TlNbO4 (Cmmm) by DFT (PBEsol) => formation energy per atom -1.88 eV per atom
Co3Al (#164) by PET-OMat-S (machine-learned potential) (remark: not the ground state) => formation energy per atom -0.06 eV per atom
In3NPSb (#156) by LAK => formation energy per atom -0.04 eV per atom
FeRhPtAl (#47) by RPBE (remark: doubtful: it includes the strain energy of another functional's geometry) => formation energy per atom -0.53 eV per atom
PbHfH6 (#12) by RPBE => formation energy per atom 0.13 eV per atom
BiSb3Te6 (#12) by PBE+D3 (remark: doubtful: it includes the strain energy of another functional's geometry) => formation energy per atom -0.15 eV per atom
TaNb2VC3 (#160) by BLYP (remark: doubtful: it includes the strain energy of another functional's geometry) => formation energy per atom -0.60 eV per atom
MgSn2CdO4 (#6) by MACE-MPA-0 (machine-learned potential) => formation energy per atom -1.58 eV per atom
HgBa2CdO4 (#123) by DFT (PBE) (remark: doubtful: it includes the strain energy of another functional's geometry) => formation energy per atom -1.59 eV per atom
TiCoCuAl (#99) by DFT (PBEsol) => formation energy per atom -0.36 eV per atom
ZrTiN2 (#12), C2/m order by r2SCAN meta-GGA => formation energy per atom -1.93 eV per atom
MgCdZn2O4 (#8) by DFT (PBE) => formation energy per atom -1.61 eV per atom
NbTiGa6 (#12) by PET-MAD-S 1.6 (machine-learned potential) => formation energy per atom -0.37 eV per atom
Sc2PbTiO6 (#31) by MACE-MPA-0 (machine-learned potential) => formation energy per atom -2.96 eV per atom
K2SnBr6 (#128) by PBE+D3(BJ) (remark: doubtful: it includes the strain energy of another functional's geometry) => formation energy per atom -1.45 eV per atom; vs experiment: K2SnBr6 (P21/c): formation enthalpy -1214 kJ/mol (at 298 K, by solution calorimetry)
Ba2TiMoO6 (#225) by DFT-LDA (remark: doubtful: it includes the strain energy of another functional's geometry) => formation energy per atom -3.17 eV per atom
Be2Hf2AlSb (#187) by DFT-LDA => formation energy per atom -0.25 eV per atom
In2GaAlO6 (#187) by PBE+D3(BJ) => formation energy per atom -2.12 eV per atom
Ge2CO2 (I-4m2) by PBE+D3 => formation energy per atom -0.70 eV per atom
ZrMoN2 (#166) by r2SCAN meta-GGA (remark: doubtful: it includes the strain energy of another functional's geometry) => formation energy per atom -1.10 eV per atom
Hg6S4SeTe (#156) by DFT (PBEsol) => formation energy per atom -0.15 eV per atom
CuGaCl4 (#12) by MACE-MPA-0+D3(BJ) (machine-learned potential) => formation energy per atom -0.98 eV per atom
Ru2Pd2GeSi3 (#6) by LAK (remark: doubtful: it includes the strain energy of another functional's geometry) => formation energy per atom -0.42 eV per atom
Fe3Co3Pb2C2 (#115) by DFT (PBEsol) => formation energy per atom 0.22 eV per atom